Computed values

Formula	Symmetry	Case	Method	Remark	Result	measured
ScAlO3	C2/m	+0.8% biaxial strain in the (001) plane	MACE-MPA-0 (machine-learned potential)	-	E_strained − E_unstrained 1.547 meV atom⁻¹; mean in-plane stress σ_∥ (positive = tensile) 2.656 GPa	-
2H-zinc monosulfide	-	+1% biaxial strain in the (0001) plane	Stillinger-Weber (force field)	-	volume 19.9 Å³ per atom	unstrained ZnS (P63mc): volume = 19.81 Å³/atom (diffraction)
rhombohedral LuAl3O6	R3	-	DFT-PBEsol	-	lowest optical phonon frequency at Γ (imaginary shown as negative) 154.1 1/cm; mean electronic dielectric constant ε_∞ 3.717; n_avg (long-wavelength limit, mean over directions) 1.928; n_e − n_o -0.036	-
Re2S2SeTe	-	sheet	DFT-PBE	doubtful	work function φ 3.72 eV	-
orthorhombic copper aluminium ditelluride (CuAlTe2)	Amm2	-	DFT (LDA)	-	mean density of states in a window of roughly ±0.2 eV centred on E_F 0.248 states/eV per atom; mean Fermi velocity ⟨v_F⟩ 8.723 10⁵ m/s	-
GaAlAs2	P3m1	-0.8% biaxial strain in the (0001) plane	DFT-PBEsol	-	E_strained − E_unstrained 1.556 meV atom⁻¹; mean in-plane stress σ_∥ (positive = tensile) -1.337 GPa	-
monoclinic Sn2HfGeSi2N8	Cm	-	HSE06@PBE	-	computed direct band gap 2.201 eV	-
cubic CSiO4	F-43m	-	DFT-PBE	-	density 2.123 g/cm³; avg. NN distance r_NN 1.413 Å; unit cell dimension a 6.880 Å; avg. NN distance at the C site (4 neighbors) 1.374 Å	-
orthorhombic Sc3Al2GaN6	Pmm2	on the lattice of Sc3Al2InN6	mBJ	-	computed direct band gap 1.908 eV	-
KLiH2O2	Pm	-1% biaxial strain in the (100) plane	DFT-PBE	-	longest H bond length in the first coordination shell 0.973 Å; (100) out-of-plane strain 0.823 %	-
SnGe2Si3N8	Pm	-2.4% biaxial strain in the (001) plane	HSE06@PBE	-	computed band gap 3.91 eV	-
trigonal HfWC	P3m1	-	DFT-PBEsol	-	mean density of states in a window of roughly ±0.2 eV centred on E_F 0.357 states/eV per atom; mean Fermi velocity ⟨v_F⟩ 2.233 10⁵ m/s; Hill-averaged shear modulus G_H 115.8 GPa; E_VRH 301.1 GPa; C11 441.8 GPa; C12 163.2 GPa	-